DFT results

Formula & Space group & Case & Functional & Remark & Result & lab value \\
\hline
Ta3NbS8 & P-3m1 & sheet, 2 layers & r2SCAN+SOC & doubtful & density of electronic states g(E) within roughly 0.2 eV on either side of the Fermi level 0.488 states/eV per atom & - \\
AgRu & P-6m2 & - & DFT-PBE & - & density of electronic states g(E) within roughly 0.2 eV on either side of the Fermi level 1.472 states/eV per atom; average band velocity magnitude at E$_{F}$ 3.265 10⁵ m/s & - \\
(11-20)-oriented AgIn surface & P-6m2 & 9.7 Å thin film & WC & - & density of electronic states g(E) within roughly 0.2 eV on either side of the Fermi level 0.376 states/eV per atom & - \\
(001)-oriented AuGa surface & Pnma & 6.5 Å thin film & DFT-PBE & - & density of electronic states g(E) within roughly 0.2 eV on either side of the Fermi level 0.351 states/eV per atom & - \\
ThN (thorium nitride) & - & (001)-oriented film, ~13 Å thick & DFT-r2SCAN & - & density of electronic states g(E) within roughly 0.2 eV on either side of the Fermi level 0.422 states/eV per atom & - \\
(110)-oriented AuCu$_{2}$Sn$_{3}$ surface & C2/m & 8.2 Å thin film & DFT (LDA) & - & density of electronic states g(E) within roughly 0.2 eV on either side of the Fermi level 0.441 states/eV per atom & - \\
(111)-oriented CaF2-type cobalt disilicide surface & - & 18.6 Å thin film & DFT-PBEsol & - & density of electronic states g(E) within roughly 0.2 eV on either side of the Fermi level 0.483 states/eV per atom & - \\
VB (vanadium monoboride) & - & (110)-oriented film, approximately 8 Å thick, with Hf on the outermost V sites & DFT-PBE & - & density of electronic states g(E) within roughly 0.2 eV on either side of the Fermi level 0.641 states/eV per atom; spin polarization near the Fermi level 5.08 %; largest atomic spin magnetic moment 0.062 Bohr magnetons & - \\
(110)-oriented Au$_{3}$CuIn$_{2}$ surface & P4mm & 7.5 Å thin film & r2SCAN+D4 & - & density of electronic states g(E) within roughly 0.2 eV on either side of the Fermi level 0.381 states/eV per atom & - \\
tetrataenite (FeNi) & - & - & r2SCAN+rVV10 & - & density of electronic states g(E) within roughly 0.2 eV on either side of the Fermi level 0.552 states/eV per atom; average band velocity magnitude at E$_{F}$ 5.513 10⁵ m/s; spin polarization near the Fermi level -51.85 %; largest atomic spin magnetic moment 2.881 Bohr magnetons & FeNi (alloy, Fm-3m): ordered moment = 2.6 μB (for Fe, neutron diffuse scattering) \\
CaPtGa & Pnma & (010) surface, 8.8 Å film & r2SCAN+rVV10+SOC & - & density of electronic states g(E) within roughly 0.2 eV on either side of the Fermi level 0.532 states/eV per atom & - \\
ZrNiGe$_{2}$ & Pmn2$_{1}$ & - & DFT-PBE & - & density of electronic states g(E) within roughly 0.2 eV on either side of the Fermi level 0.435 states/eV per atom & - \\
(11-20)-oriented ordered Hf$_{0.5}$Zr$_{0.5}$N surface & P-6m2 & 6.3 Å thin film & DFT-PBE & - & density of electronic states g(E) within roughly 0.2 eV on either side of the Fermi level 0.552 states/eV per atom & - \\
(11-20)-oriented PtCu surface & P-6m2 & 5.5 Å thin film & DFT-PBE & doubtful & density of electronic states g(E) within roughly 0.2 eV on either side of the Fermi level 0.749 states/eV per atom & - \\
CsSi (cesium monosilicide) & Cmcm & (001) surface plane, 9.7 Å thin film & AM05 & - & density of electronic states g(E) within roughly 0.2 eV on either side of the Fermi level 0.674 states/eV per atom & - \\
Pt (platinum) & - & (111)-oriented film, approximately 9 Å thick, with Ru on the outermost Pt sites & DFT-PBEsol & - & density of electronic states g(E) within roughly 0.2 eV on either side of the Fermi level 1.618 states/eV per atom & - \\